DFT results

At the r²SCAN+U level, LiNbNiO₄ (space group C2/m, no. 12) shows an atomic volume of 11.3 Å3/atom.

According to PBE, Cu₂SiTe₃ (space group Cc, no. 9) has an atomic volume of 26.7 Å3/atom.

At the r²SCAN+U level, Rb2CoPdF6 (space group P4/mmm) shows an atomic volume of 15.0 Å3/atom.

According to r²SCAN+rVV10, Cu2PtCl6 (space group R-3) has an atomic volume of 20.9 Å3/atom.

In the lab, NdNiO3 (Pnma) shows a volume of 11.03 Å³/atom (diffraction). According to r²SCAN+U, NdNiO₃ (space group Pnma, no. 62) has an atomic volume of 11.2 Å3/atom.

According to r²SCAN+rVV10, Br₄CrK₂ (space group C2/m, no. 12) has an atomic volume of 36.2 Å3/atom.

At the PBE level, NaLiV2Cl6 (space group P312) shows an atomic volume of 22.2 Å3/atom.

At the r2SCAN level, CuLiO₂ (space group C2/m, no. 12) shows an atomic volume of 9.3 Å3/atom.

At the r2SCAN level, O₆Sr₂TiV (space group P4/mmm, no. 123) shows an atomic volume of 11.6 Å3/atom.

When S3TaTl (Pnma) is measured, the volume is 22.97 Å³/atom (diffraction). According to r2SCAN, S₃TaTl (space group P6₃mc, no. 186) has an atomic volume of 25.4 Å3/atom.

At the PBE level, Cu₂Mn (space group Fd-3m, no. 227) shows an atomic volume of 13.1 Å3/atom.

According to r²SCAN+U, FO₄V₃ (space group Cc, no. 9) has an atomic volume of 10.7 Å3/atom.